Task: estimate the DFT-PBEsol result for LuMgNO (space group No. 51) (remark: without LO-TO splitting).
Answer: highest zone-center phonon frequency 535 cm-1

Q: What does optB88-vdW give for AlBCu₂S₄ (space group No. 82) (+1.6% biaxial strain in the (001) plane) (remark: without LO-TO splitting)?
A: The highest zone-center phonon frequency is 573 cm-1.

Q: What does DFT-HSE06 give for Mg₂Y₃Hf intermetallic (space group No. 123) (remark: without LO-TO splitting)?
A: The highest zone-center phonon frequency is 225 cm-1.

Q: What does DFT-r2SCAN give for YZn2Ga2 (space group I4/mmm) (at 1.5 GPa) (remark: without LO-TO splitting)?
A: The highest zone-center phonon frequency is 264 cm-1.

Q: What does DFT-PBEsol give for AsIn₃S₃ (space group No. 8) (+4.5% uniaxial strain along [001]) (remark: without LO-TO splitting)?
A: The highest zone-center phonon frequency is 334 cm-1.

Q: What does Stillinger-Weber (force field) give for Cd4Zn3Te7 (space group R3m) (remark: without LO-TO splitting)?
A: The highest zone-center phonon frequency is 267 cm-1.

Q: What does DFT-PBEsol give for Cl₆CsInKY (space group No. 146) (remark: without LO-TO splitting)?
A: The highest zone-center phonon frequency is 264 cm-1.

Q: What does MACE-MPA-0+D3(BJ) (machine-learned potential) give for C2BiO3 (space group C2/m) (-2.4% biaxial strain in the (100) plane, other dimensions held) (remark: without LO-TO splitting)?
A: The highest zone-center phonon frequency is 1768 cm-1.

Task: estimate the SevenNet-0 (machine-learned potential) result for pyrite-type PtSb₂ (space group No. 205) (-1.5% biaxial strain in the (001) plane) (remark: without LO-TO splitting).
Answer: highest zone-center phonon frequency 162 cm-1
Measurements on unstrained PtSb2 (Pa-3) find a highest zone-centre phonon of 202 cm⁻¹ (single crystal, 295 K, far-infrared reflectivity).

Task: estimate the DFT-r2SCAN result for Mn₂Al intermetallic (space group No. 140) (remark: not the ground state; doubtful; without LO-TO splitting).
Answer: highest zone-center phonon frequency 604 cm-1

Q: What does PET-OMat-S (machine-learned potential) give for As₄BeCdGe₂ (space group No. 82) (remark: without LO-TO splitting)?
A: The highest zone-center phonon frequency is 465 cm-1.

Task: estimate the DFT-PBEsol result for CdO₈Si₂Zn₃ (space group No. 166) (remark: without LO-TO splitting).
Answer: highest zone-center phonon frequency 807 cm-1